Within DFT (PBEsol), BaIn2O6Pb (R-3, rhombohedral) is found to have a bulk modulus of 84 GPa. Within PET-OMat-S (machine-learned potential), zinc-blende HgSe (F-43m) is found to have a V/N of 30.8 Å³/atom. Measurements on it find a volume of 28.15 Å³/atom (diffraction). Within DFT (r2SCAN), fluorite-type nickel disilicide (ε_biax = +1.2% in the (111) plane) is found to have an electronic DOS in a window of about ±0.2 eV centered on the Fermi energy of 0.277 states/eV per atom, a Fermi-surface average of v_F of 6.614 10⁵ m/s, a direction-averaged Drude plasma frequency of 5.434 eV, an in-plane Drude plasma frequency of 5.466 eV, a c-axis Drude plasma frequency of 5.368 eV and a direction-averaged resistivity scaling figure of merit (ρ_0λ) of 13.67 10⁻¹⁶ Ω m². In the lab, unstrained NiSi2 (Fm-3m) shows a plasma energy of 4.6 eV (Drude fit to optical constants). In the lab, unstrained NiSi2 (Fm-3m) shows a plasma energy of 4.6 eV. Within DFT (r2SCAN), Al2GaP3 (R3, rhombohedral) is found to have an E_form of -0.67 eV per atom. Cu4Sb (I4/m) was studied in MACE-MPA-0 (machine-learned potential), where its bulk modulus equals 107 GPa. In2Pd (I4/mcm, tetragonal) (ε_biax = +0.8% in the (100) plane) was studied in hybrid DFT (HSE06), where its lowest zone-centre optic mode frequency (negative when imaginary) equals 75.54 cm-1. CdMg3O4 (Cmmm, orthorhombic) (10 GPa) was studied in DFT (r2SCAN), where its a equals 6.078 Å, its unit-cell edge length b equals 8.558 Å, its lattice parameter c equals 3.011 Å, its crystal density equals 5.286 g/cm^3, its average nearest-neighbor distance equals 2.090 Å and its minimum first-shell distance around Cd equals 2.233 Å. BrClO2Sr2Zn (I4mm, tetragonal) was studied in GAM, where its V/N equals 20.6 Å³/atom.